tetragonal WLiRbO4 (space group I-4, No. 82) was studied in LDA, where its mean atomic volume equals 17 Å^3/atom.
trigonal Ti3SSe5 (space group P3m1, No. 156) was studied in r2SCAN+D3(BJ), where its mean atomic volume equals 21 Å^3/atom.
Within HSE, tetragonal AlMoTaTi3 (space group I4/mmm, No. 139) is found to have a mean atomic volume of 16 Å^3/atom.
Within r²SCAN, monoclinic AlY2ScN4 (space group P2/m, No. 10) is found to have a mean atomic volume of 12 Å^3/atom.
Within WC, hexagonal BeCsAs (space group P63/mmc, No. 194) is found to have a mean atomic volume of 26 Å^3/atom.
zircon-type LuPO4 (at a pressure of 16 GPa) was studied in PET-MAD-S 1.6+D3(BJ) (machine-learned potential), where its mean atomic volume equals 10 Å^3/atom. When LuPO4 (I41/amd) at ambient pressure is measured, the volume is 11.45 Å³/atom (diffraction).
Within HSE, monoclinic AlFe2La2SiC (space group Cm, No. 8) is found to have a mean atomic volume of 18 Å^3/atom.
Within r²SCAN, tetragonal In4CuNi (space group P4/mmm, No. 123) (at a pressure of 6 GPa) is found to have a mean atomic volume of 19 Å^3/atom.
Within r²SCAN, monoclinic ordered In0.5Ga0.5Se (space group C2/c, No. 15) is found to have a mean atomic volume of 27 Å^3/atom.
trigonal ZrNb3S5Te3 (space group P3m1, No. 156) was studied in rVV10, where its mean atomic volume equals 23 Å^3/atom.
Sr2Au3Ga (space group Pmm2) was studied in GGA-PBEsol, where its mean atomic volume equals 24 Å^3/atom.
Within SevenNet-0 (machine-learned potential), tetragonal NbTiO4 (space group I-4m2, No. 119) (-2% axial strain in the [001] direction) is found to have a mean atomic volume of 13 Å^3/atom.
orthorhombic TiAg2Rb2Se4 (space group C222, No. 21) was studied in rMS-RPBEl, where its mean atomic volume equals 31 Å^3/atom.
Within r²SCAN, rhombohedral In2Cd2O5 (space group R3m, No. 160) is found to have a mean atomic volume of 15 Å^3/atom.
orthorhombic CoIrRuNb (space group Pmmm, No. 47) was studied in rMS-RPBEl, where its mean atomic volume equals 14 Å^3/atom.
SrLaNb2O6 (space group I-42m) was studied in MACE-MPA-0 (machine-learned potential), where its mean atomic volume equals 13 Å^3/atom.
Within r²SCAN, orthorhombic PbHgSe2 (space group Pmc21, No. 26) is found to have a mean atomic volume of 33 Å^3/atom.
tetragonal GaZn2Ti3 (space group P4/mmm, No. 123) (ε_biax = +0.75% in the (001) plane) was studied in GGA-PBEsol, where its mean atomic volume equals 15 Å^3/atom.
1T-HfSe2 (-1.6% axial strain in the [1-100] direction) was studied in r2SCAN+D3(BJ), where its mean atomic volume equals 25 Å^3/atom.
Within PET-OMat-S (machine-learned potential), V2PtC (space group R3m) is found to have a mean atomic volume of 12 Å^3/atom.
Within SevenNet-l3i5 (machine-learned potential), hexagonal PbTe (space group P63/mmc, No. 194) (+1.6% axial strain in the [11-20] direction) is found to have a mean atomic volume of 36 Å^3/atom. Measurements on unstrained PbTe (Fm-3m) find a volume of 33.60 Å³/atom (diffraction).
rhombohedral Pt3Si2 (space group R-3m, No. 166) was studied in r²SCAN, where its mean atomic volume equals 16 Å^3/atom.
Within PET-MAD-S 1.6 (machine-learned potential), monoclinic NbCaBa2O6 (space group C2/m, No. 12) (-4.5% axial strain in the [100] direction) is found to have a mean atomic volume of 15 Å^3/atom.
Within r²SCAN, cubic InIrFeHf (space group F-43m, No. 216) is found to have a mean atomic volume of 16 Å^3/atom.